Compound	Space group	Functional	Calculated bandgap [eV]	observed
tetragonal Zr2PdSb3	P-4m2	r2SCAN	0.00	-
cinnabar (HgS)	P3221	HSE06	2.21	band gap 2.1 eV (red HgS)
triclinic Hf2ON2	P1	r2SCAN+rVV10	2.32	-
rhombohedral Cs2TiW3O12	R-3m	DD-RSH-CAM with spin-orbit coupling	4.52	CsTi0.5W1.5O6 (alloy, Fd-3m): band gap 3.5 eV (diffuse reflectance)